Calculated properties

[LDA] SnPdAg2 in Pmmn (remark: doubtful: it includes the strain energy of another functional's geometry): formation energy = -0.2 eV/atom
[rev-vdW-DF2] C in Fmmm, free-standing 2D crystal, 1-layer: work function = 4.4 eV [expt.: C (graphene, P63/mmc): work function 4.39 eV (monolayer, threshold X-PEEM)]
[PBEsol] C54 TiGe2 in Fddd, (010) surface, 6.4 Å film: work function = 4.6 eV
[PBE+D3(BJ)] MoW2S5Se in Cm: lattice constant a = 5.501 Å, lattice constant b = 9.529 Å, lattice constant c = 6.357 Å, density = 7.312 g/cm³, mean distance to the nearest neighbour = 2.417 Å, β of the conventional cell = 106.7 °
[PBE] elpasolite BiAgCs2Cl6, Ti_Bi, 1-in-4 replacement: substitution energy = -2.0 eV
[PBEsol] Nb2CN in R-3m, neutral Vac_N, vs. pure elements, 28 atoms/cell: formation energy = 1.5 eV
[WC] NiO in I4/mmm, under +2.4% of biaxial strain in the (001) plane (remark: not the ground state): density of states within about 0.4 eV of the Fermi level = 1.083 states/eV per atom, largest spin moment on one atom = 0.000 μB [expt.: unstrained NiO (rock salt, Fm-3m): ordered moment 2 μB (for Ni)]
[PBEsol] GaIn2P3 in Imm2: volume = 24 Å³/atom